DD-PBE0 run on tetragonal Ca3SnO5 [I4/mcm, No. 140] finished: computed VBM–CBM gap = 3.12 eV
GGA-PBEsol run on tetragonal ZrPt5Co2 [I4/mmm, No. 139] finished: density of states within about 0.2 eV of the Fermi energy = 0.894 states/eV per atom, spin polarization near the Fermi level = -49.43 %, Hill shear modulus = 106.3 GPa, Hill Young's modulus E_H = 278.6 GPa, single-crystal elastic constant C11 = 358.0 GPa, single-crystal elastic constant C12 = 189.4 GPa
HSE06+D3(BJ) run on triclinic C18H4Cl4As4S4 [P-1, No. 2], uniaxial strain ε = +3% along [001] finished: computed VBM–CBM gap = 1.43 eV
GGA-PBEsol run on BaAlBO3F2 [P63/m], at 12 GPa finished: computed VBM–CBM gap = 7.09 eV; vs observed: BaAlBO3F2 (P-62c) at ambient pressure: optical gap 7.52 eV (UV absorption edge)
HSE06+D3(BJ) run on triclinic C6H12S2 [P-1, No. 2] finished: computed direct band gap = 3.412 eV
GGA-PBEsol run on PtAgCuAl [Pmmm] finished: bulk modulus B = 171 GPa
HSE run on orthorhombic SnZrO3 [Amm2, No. 38], -0.5% (010) biaxial strain finished: unit-cell edge length a = 4.044 Å, unit-cell parameter b = 5.922 Å, c-axis lattice parameter = 6.005 Å, volumetric mass density = 5.957 g/cc, mean nearest-neighbor separation = 2.041 Å, shortest O nearest-neighbour distance = 2.001 Å
PET-OMat-S (machine-learned potential) run on tetragonal BaLaSn2O6 [P4/mmm, No. 123] finished: single-crystal elastic constant C44 = 55.65 GPa, Poisson's ratio ν_H in the Hill approximation = 0.284, polycrystalline longitudinal sound velocity = 5.691 km/s, shear sound speed (polycrystalline) = 3.123 km/s, Θ_D (elastic) = 419.6 K
optB88-vdW run on orthorhombic RePd5 [Cmmm, No. 65], -1.2% (001) biaxial strain finished: computed VBM–CBM gap = 0.00 eV
HSE12 run on cubic Ca2HfFeO6 [Fm-3m, No. 225], lattice fixed to that of Ba2HfFeO6 finished: largest local magnetic moment (spin contribution) = 1.860 μB
HSE run on orthorhombic Zn4SeSTe2 [Aem2, No. 39] finished: relative energy vs. I-4 ordering = 0.951 meV per atom
HSE run on Fe6InGe [P4/mmm], +4.5% shear strain between [110] and [001] (remark: doubtful: it relaxed to a cell whose proportions differ from the given one's by over 8%) finished: density of states within about 0.2 eV of the Fermi energy = 0.420 states/eV per atom, spin polarization near the Fermi level = -49.73 %, largest local magnetic moment (spin contribution) = 3.175 μB, ΔE vs. the undeformed cell = 8.490 meV per atom, shear stress τ = 4.350 GPa
LDA run on hexagonal MgSnSeTe [P63mc, No. 186], lattice fixed to that of CdSnSeTe finished: directional harmonic mean hole mass ⟨1/m_h*⟩⁻¹ = 0.425 m₀
PET-OMat-S (machine-learned potential) run on tetragonal LaLuBi2 [P4/mmm, No. 123] finished: bulk modulus B = 48 GPa
r2SCANh run on triclinic BeAg2GeTe3S [P1, No. 1] finished: computed direct band gap = 1.491 eV, median optical transition energy = 4.596 eV
r²SCAN run on rhombohedral VMo5ZrN7 [R3m, No. 160] (remark: doubtful) finished: cell volume per atom = 10.4 Å3/atom